{"formula": "LiNiO₆Cl", "sg": "P312, trigonal", "case": "-1% biaxial strain parallel to (11-20)", "xc": "PBE", "remark": "doubtful", "directional harmonic mean hole mass ⟨1/mh*⟩⁻¹ [m₀]": 4.243}
{"formula": "IrCo₂", "sg": "P-3m1, trigonal", "case": "under uniaxial strain of +2.4% in the [0001] direction", "xc": "MACE-MPA-0 (machine-learned potential)", "remark": "not the ground state", "average volume per atom [Å³/atom]": 12.6}
{"formula": "SiO₂", "sg": "I-42d, tetragonal", "observed": "SiO2 (rutile (stishovite), P42/mnm): highest zone-centre phonon 967 cm⁻¹ (Raman scattering)", "xc": "PET-OMat-S+D3(BJ) (machine-learned potential)", "remark": "without LO-TO splitting", "top zone-centre optical mode [1/cm]": 1081}
{"formula": "MgCdZn₂O₄", "sg": "Amm2, orthorhombic", "case": "under uniaxial strain of +1.5% in the [010] direction", "xc": "LDA", "electron band mass [m₀]": 0.17}
{"formula": "Ta₄GeAlC₂", "sg": "P-6m2, hexagonal", "xc": "PBE", "average volume per atom [Å³/atom]": 14.4}
{"formula": "SnGe₂C", "sg": "P3m1, trigonal", "xc": "LDA", "D(E) averaged from about 0.2 eV below to about 0.2 eV above EF [states/eV per atom]": 0.425, "average vF [10⁵ m/s]": 7.579, "elastic stiffness coefficient c11 [GPa]": 189.6, "elastic stiffness coefficient c12 [GPa]": 75.96, "elastic stiffness coefficient c13 [GPa]": 17.96, "elastic stiffness coefficient c33 [GPa]": 70.59}
{"formula": "CO₂", "sg": "C2/c, monoclinic", "xc": "GLLB-SC", "electron band mass [m₀]": 1.11}
{"formula": "WMoO₆", "sg": "Amm2, orthorhombic", "case": "at 3 gigapascals", "xc": "MACE-MPA-0 (machine-learned potential)", "average volume per atom [Å³/atom]": 14.3}
{"formula": "NaLiTaNbO₆", "sg": "R3, rhombohedral", "case": "+1.5% biaxial strain parallel to (0001)", "xc": "vdW-DF-cx", "directional harmonic mean hole mass ⟨1/mh*⟩⁻¹ [m₀]": 2.676, "strain energy Es [meV atom⁻¹]": 3.567, "mean in-plane stress (negative in compression) [GPa]": 3.249}
{"formula": "Pb₂BiTaO₆", "sg": "Pmm2, orthorhombic", "xc": "HSE06@PBE", "calculated band gap Eg [eV]": 2.31}
{"formula": "Al₄AsPSb₂", "sg": "Pm, monoclinic", "case": "at 1.5 gigapascals", "xc": "PBE", "remark": "doubtful", "static dielectric constant κ": 12.4}
{"formula": "ZnCdGaSc₃O₈", "sg": "R3m, rhombohedral", "case": "lattice parameters set to ZnCdGaAl₃O₈ values", "xc": "r2SCAN+D3(BJ)", "directional harmonic mean hole mass ⟨1/mh*⟩⁻¹ [m₀]": 1.015}
{"formula": "InAlSb₂", "sg": "P-4m2, tetragonal", "case": "-2.25% biaxial strain parallel to (001)", "xc": "HSE06", "calculated band gap Eg [eV]": 1.30}
{"formula": "AgCuCo", "sg": "P3m1, trigonal", "xc": "PET-OMat-S (machine-learned potential)", "remark": "not the ground state", "elastic stiffness coefficient c44 [GPa]": 36.54, "Poisson's ratio (Voigt–Reuss–Hill average)": 0.346, "polycrystalline P-wave velocity [km s⁻¹]": 4.487, "polycrystalline transverse sound velocity [km s⁻¹]": 2.178, "θD from the mean sound velocity [K]": 304.9}
{"formula": "Hg₂In", "sg": "I4/mmm, tetragonal", "xc": "PBE+D3(BJ)", "formation energy [eV/atom]": -0.02}
{"formula": "La₂YScO₆", "sg": "Amm2, orthorhombic", "case": "at 5 gigapascals", "xc": "LDA", "remark": "doubtful", "directional harmonic mean hole mass ⟨1/mh*⟩⁻¹ [m₀]": 1.196}
{"formula": "Mo₂SeTe₃", "case": "two-dimensional crystal, +0.5% uniaxial strain along the shortest lattice vector", "xc": "HSE06", "calculated minimum direct band gap [eV]": 1.627}
{"formula": "Sr2NiCoO6", "sg": "P4/mmm", "case": "-1.2% biaxial strain in the (100) plane", "xc": "PBE", "D(E) averaged from about 0.2 eV below to about 0.2 eV above EF [states/eV per atom]": 0.843, "spin polarization near the Fermi level [%]": -77.85, "largest on-site spin moment [Bohr magnetons]": 1.957, "strain energy Es [meV atom⁻¹]": 2.814, "mean in-plane stress (negative in compression) [GPa]": -3.340}
{"formula": "ThZn₂", "sg": "P6/mmm, hexagonal", "xc": "PET-MAD-S 1.6 (machine-learned potential)", "formation energy [eV/atom]": -0.37}
{"formula": "KTiOSe", "sg": "Pmm2, orthorhombic", "xc": "r2SCAN", "remark": "doubtful: the gap is so narrow that the bands may be crossed or inverted", "calculated band gap Eg [eV]": 0.14}
{"formula": "InAlAsSb", "sg": "Pmm2, orthorhombic", "case": "+1.5% biaxial strain parallel to (100)", "xc": "PBE", "a [Å]": 4.317, "cell length b [Å]": 4.442, "c-axis length [Å]": 12.50, "crystal density [g/cm^3]": 4.688, "average nearest-neighbor distance [Å]": 2.657, "minimum first-shell distance around As [Å]": 2.543}
{"formula": "SiSn", "sg": "Imm2, orthorhombic", "case": "+1.2% biaxial strain parallel to (001)", "xc": "GFN1-xTB (tight binding)", "strain energy Es [meV atom⁻¹]": 1.880, "mean in-plane stress (negative in compression) [GPa]": 0.923}
{"formula": "orthorhombic ZnSiN₂", "sg": "Pna2₁, orthorhombic", "case": "-0.5% biaxial strain parallel to (001)", "xc": "PBEsol+D3", "electron band mass [m₀]": 0.33}
{"formula": "Ga₅AlP₆", "sg": "Cm, monoclinic", "case": "(001)-plane biaxial strain: +4.5%, cell clamped out of plane", "xc": "PBEsol", "average nearest-neighbor distance [Å]": 2.405, "minimum first-shell distance around Ga [Å]": 2.389, "largest Ga–ligand distance in the first coordination shell [Å]": 2.448}
{"formula": "γ-TaNO", "case": "under uniaxial strain of +1.6% in the [001] direction, other dimensions fixed", "observed": "unstrained TaNO (C2/m): band gap 2.03 eV (powder, optical)", "xc": "PBEsol", "calculated band gap Eg [eV]": 2.15}
{"formula": "Ba₃HfTi₂O₉", "sg": "P-3m1, trigonal", "xc": "mBJ", "remark": "doubtful", "directional harmonic mean hole mass ⟨1/mh*⟩⁻¹ [m₀]": 1.395}
{"formula": "InAs", "case": "-2% biaxial strain parallel to (001)", "observed": "unstrained InAs (F-43m): volume 27.79 Å³/atom (diffraction)", "xc": "GFN1-xTB (tight binding)", "average volume per atom [Å³/atom]": 27.8}
{"formula": "Sc₂LuAlO₆", "sg": "P-6m2, hexagonal", "xc": "HSE06", "calculated minimum direct band gap [eV]": 5.298}
{"formula": "CsMoH₃", "sg": "Pm-3m, cubic", "xc": "PBEsol", "largest on-site spin moment [Bohr magnetons]": 2.549}
{"formula": "ZrTiH2", "sg": "Pmmm", "case": "-2% biaxial strain in the (010) plane", "xc": "PET-OMAD-S (machine-learned potential)", "average volume per atom [Å³/atom]": 11.1}
{"formula": "ScAlN₂", "sg": "P3m1, trigonal", "case": "at 15 gigapascals", "xc": "PBE", "directional harmonic mean hole mass ⟨1/mh*⟩⁻¹ [m₀]": 0.410}
{"formula": "Co₂GaAl", "sg": "P4/mmm, tetragonal", "xc": "optB88-vdW", "min. optical phonon freq. at Γ (imag. as negative) [1/cm]": 173.7}